1. W$_2$TiVO$_8$ (Cm): r2SCAN meta-GGA volume 11 Å³/atom
2. ordered W$_{0.5}$Mo$_{0.5}$Se$_2$ (P$\bar{6}$m2): PBE+D3(BJ) volume 20 Å³/atom
3. L21 LuCu$_2$In: DFT (PBEsol) volume 17 Å³/atom; vs measured: volume = 17.24 Å³/atom (diffraction)
4. VC (P-6m2): DFT-LDA volume 9 Å³/atom; vs measured: VC (Fm-3m): volume = 9.14 Å³/atom (diffraction)
5. Ta (Im-3m): rSCAN volume 18 Å³/atom; vs measured: volume = 18.06 Å³/atom (diffraction)
6. TiSi (Cmmm), -2% uniaxial strain along [001]: PET-OMAD-S (machine-learned potential) volume 14 Å³/atom
7. Co$_4$HfTaGe$_4$ (Cmmm): DFT (PBE) volume 14 Å³/atom
8. TaZrCN (Pmm2), at 4 GPa: MACE-MPA-0 (machine-learned potential) volume 12 Å³/atom
9. KLaZrTiO$_6$ (I$\bar{4}$): r2SCAN meta-GGA volume 13 Å³/atom
10. ordered Ga$_{0.5}$Al$_{1.5}$O$_3$ (R3), -1.2% biaxial strain in the (0001) plane: SevenNet-l3i5 (machine-learned potential) volume 9 Å³/atom
11. GeSiO$_3$ (Amm2): PET-OMat-S (machine-learned potential) volume 12 Å³/atom
12. cupric oxide (P6$_3$mc): vdW-DF-C09 volume 11 Å³/atom; vs measured: CuO (C2/c): volume = 9.85 Å³/atom (diffraction)
13. AlB$_2$N$_3$ (Cmc2$_1$): MACE-MPA-0 (machine-learned potential) volume 7 Å³/atom
14. GaBNSb (R3m): SevenNet-0 (machine-learned potential) volume 16 Å³/atom
15. TaAg$_3$ (Pm$\bar{3}$m): PET-MAD-S 1.6 (machine-learned potential) volume 17 Å³/atom
16. BaZrAl$_8$ (C2/m): DFT (PBEsol) volume 20 Å³/atom
17. TiRuIrAl (P4mm): DFT (PBEsol) volume 14 Å³/atom
18. rhombohedral antimony (R$\bar{3}$m), at 4 GPa: PET-OMAD-S (machine-learned potential) volume 27 Å³/atom; vs measured: Sb (R-3m) at ambient pressure: volume = 30.14 Å³/atom (diffraction)
19. gadolinium scandate (Pnma): DFT (PBE) volume 13 Å³/atom; vs measured: volume = 12.47 Å³/atom (diffraction)
20. cubic K2SnBr6 (Fm-3m): r2SCAN meta-GGA volume 33 Å³/atom
21. Pt$_2$NiCuAl$_5$ (P3m1), +1.5% uniaxial strain along [0001]: PET-MAD-S 1.6 (machine-learned potential) volume 16 Å³/atom
22. ordered Cd$_{0.5}$Zn$_{0.5}$Te (R$\bar{3}$m): DFT (PBE) volume 26 Å³/atom
23. LuScSi$_2$O$_7$ (C2/c), C2 order with 33% unlike pairs: DFT (PBEsol) volume 12 Å³/atom
24. Ba$_2$SnTiO$_6$ (Fm$\bar{3}$m): r2SCAN meta-GGA volume 13 Å³/atom
25. In2TeS (Fmmm), at 4 GPa: DFT (PBEsol) volume 25 Å³/atom
26. ordered Hg$_{0.5}$Cd$_{0.5}$Se (P3m1), at 2 GPa: MS2 volume 28 Å³/atom
27. CoAg$_2$Cu (Pmm2), at 9 GPa: DFT-LDA volume 13 Å³/atom
28. Al4NbC4 (P-3m1): SevenNet-0 (machine-learned potential) volume 12 Å³/atom
29. Ti$_2$TaWN$_4$ (P3m1): DFT (PBEsol) volume 10 Å³/atom
30. ordered InP$_{0.25}$Sb$_{0.75}$ (P$\bar{4}$m2): DFT-LDA volume 31 Å³/atom
31. Fe2AlB2 (Cmmm), +1.6% biaxial strain in the (001) plane: DFT (PBE) volume 9 Å³/atom; vs measured: unstrained Fe2AlB2 (Cmmm): volume = 9.28 Å³/atom (diffraction)
32. MgAlCH (P4/mmm): SevenNet-0 (machine-learned potential) (remark: doubtful: it relaxed to a cell whose proportions differ from the given one's by over 8%) volume 10 Å³/atom